Calculated properties

| Compound | Space group | System | Theory | Remark | Result | experiment |
|---|---|---|---|---|---|---|
| hexagonal Li3P | P63/mmc | S substituting for P, 1 in 6 | HSE06 | doubtful | computed widest gap near the Fermi level 1.097 eV; net spin moment of the cell 0.500 μB; largest spin moment on one atom 0.009 μB | - |
| HfZrS3Te | - | neutral antisite S on the Te sublattice (STe) in a sheet, 36-atom cell, chemical potentials of the pure elements | LDA | doubtful: it includes the strain energy of another functional's geometry | defect formation energy -1.15 eV | - |
| AlGa2N3 | Imm2 | (100) slab, 6.3 Å thick layer | HSE06@PBE | - | computed smallest direct gap 3.256 eV | AlGa2N3 (alloy, P63mc): band gap = 4.09 eV (film, photoluminescence peak) |
| B1 lutetium monosulfide | - | - | PBE+D3(BJ) | - | bulk modulus 113 GPa | - |